DFT results

Task: estimate the PBE+D3(BJ) result for TiSnS2Se2 (P3m1).
Answer: average volume per atom 21.9 Å3/atom

Task: estimate the PBE+D3(BJ) result for MoTaS3Se (P-6m2) (lattice fixed to that of MoReS3Se).
Answer: average distance from each atom to its closest neighbor 2.432 Å and average distance from the Ta site to its 6 nearest neighbors 2.492 Å

Q: What does DFT-PBEsol give for CoNi3Ge2Si2 (Pm) ((001) in-plane biaxial strain of +1.2%)?
A: The near-Fermi-level density of states (DOS, window half-width ≈ 0.2 eV) is 0.289 states/eV per atom, the ΔE vs. the undeformed cell is 3.048 meV atom⁻¹ and the half-trace of the in-plane stress tensor (compression negative) is 3.283 GPa.

Q: What does GW (G0W0@PBEsol) give for WO3 (Pm-3m) (+2.4% uniaxial strain along [111], other dimensions held)?
A: The calculated minimum direct energy gap is 2.114 eV.
Experimentally, unstrained WO3 (P21/c) has a smallest direct gap of 3.5 eV (direct optical gap, photoelectrochemical).

Q: What does DFT-PBE give for TiNiCuAl (P4mm) (remark: doubtful)?
A: The net magnetic moment μ is 0.14 μB per atom.

Q: What does PET-OMAD-S (machine-learned potential) give for Zr3VC2N2 (R3m)?
A: The compression modulus is 238 GPa.

Q: What does HSE06@PBE give for Sr3PBi (P-6m2)?
A: The calculated E_gap is 0.54 eV.

Q: What does DFT-PBEsol give for NaLi2Sc3N3Cl3 (Cm) ((010) in-plane biaxial strain of +1.2%) (remark: doubtful)?
A: The harmonic mean of the directional hole effective masses is 4.256 m0.

Q: What does MACE-MPA-0 (machine-learned potential) give for B1 InAs?
A: The average volume per atom is 23.4 Å3/atom.
When InAs (F-43m) is measured, the volume is 27.79 Å³/atom (diffraction).

Task: estimate the DFT (r2SCAN) result for Fe5Pd2PtNi2 (P4mm).
Answer: average volume per atom 12.8 Å3/atom

Q: What does HSE06@PBE give for scheelite-type NaO4I ((001) in-plane biaxial strain of +1.5%)?
A: The calculated minimum direct energy gap is 3.974 eV.

Task: estimate the DFT-PBEsol result for purple plague (Al2Au) (Fm-3m) (remark: without LO-TO splitting).
Answer: highest Γ-point phonon frequency 266 cm-1